Computed values

W4S7Se [P3m1, #156], As dopant on a S site (site 7 of 7), site fraction 1/21; r2SCAN+D3(BJ); length of lattice vector a: 3.195 angstrom; lattice parameter c: 24.76 angstrom; doped-site bond distance d_avg, averaged over the 3 nearest neighbours: 2.532 angstrom; relative change in volume per atom: -0.103 %
anti-NiAs-type NbN, neutral vacant N site, 36-atom host supercell; r2SCAN+D3(BJ)-ATM; electronic density of states near the Fermi level (within about 0.4 eV): 0.244 states/eV per atom
Mo2SeS3 [Cm, #8], free-standing 2D crystal, N = 2 layers; DFT (LDA); theoretical Eg (direct): 1.284 eV
AgTe2Se [I4/mmm]; r2SCAN+D4; ΔEf: -0.02 eV per atom
Cd3Se2Te [P63mc, #186], (10-10) face, 7.6 Å thick film; DFT-PBEsol; theoretical band gap: 1.06 eV
TaGe2 [P6222, #180]; DFT-PBEsol; volume per atom: 15.8 Å³/atom [lab value: volume = 15.79 Å³/atom (diffraction)]
CuSrBaO3 [Imm2, #44], (010) face, 6.0 Å thick film; DFT-PBEsol; electronic density of states near the Fermi level (within about 0.2 eV): 0.363 states/eV per atom
Co2GeSi [P21], Sb substituting for Si (next to 7 Co, 5 Ge and 1 Si), 12.5% Sb; DFT-r2SCAN; theoretical highest occupied to lowest unoccupied eigenvalue gap: 0.000 eV
face-centered cubic Ru, Co on a lattice site, site fraction 1/27; DFT-PBEsol; electronic density of states near the Fermi level (within about 0.4 eV): 1.033 states/eV per atom
ZrHfS3Se [Pm, #6]; PBE+D3(BJ); average layer-to-layer distance: 5.844 angstrom
HgS [P63mc], (10-10) surface, 7.4 Å film; DFT-HSE06; electron affinity (EA): 4.84 eV
B2 RhMg, (110) face, 8.8 Å thick film; rVV10; electronic density of states near the Fermi level (within about 0.2 eV): 0.902 states/eV per atom
HfZnO2F2 [Cm, #8]; DFT-PBE (remark: doubtful); reciprocal of the direction-averaged inverse hole effective mass: 3.107 m_0
GaSb, (11-20) film, about 8 Å thick, with P for the outermost Sb; PBE+D4; theoretical band gap: 1.36 eV
Au6SbAsS6 [R3, #146]; SevenNet-l3i5 (machine-learned potential); volume per atom: 23.6 Å³/atom
ThCr2Si2-type Co2ScSi2; DFT-PBEsol; volume per atom: 13.3 Å³/atom
In2Sc3N5 [R-3m, #166]; SevenNet-0 (machine-learned potential); second-order elastic constant C44: 76.70 GPa
SnGeS2Se2 [Pm, #6], free-standing 2D crystal, N = 2 layers; PBE0@PBE; theoretical band gap: 1.50 eV
Sn2CuNi3 [P-6m2, #187], (11-20) face, 6.5 Å thick film; DFT-r2SCAN; work function: 4.58 eV
Mo2SeTe3 [Pmm2, #25]; rev-vdW-DF2; ΔEf: -0.35 eV per atom
Co, (10-10)-cut slab, thickness ~11 Å, Rh replacing the outermost Co atoms; DFT-PBE; work function: 4.85 eV
CuAu [P-6m2, #187], (11-20) face, 4.3 Å thick film; DFT-r2SCAN; work function: 5.03 eV
Cd4YSbS3O [Pmmm, #47]; MACE-MPA-0 (machine-learned potential) (remark: doubtful: the cell and its end members may not have kept one structure); energy of mixing ΔE_mix (reference states: YCd4SbO4 and YCd4SbS4, both in space group P4/mmm): 36.53 meV/atom
SnAgAu2 [Cmcm, #63], (001) face, 9.9 Å thick film; DFT (LDA) (remark: doubtful: it includes the strain energy of another functional's geometry); surface formation energy: 0.91 J/m^2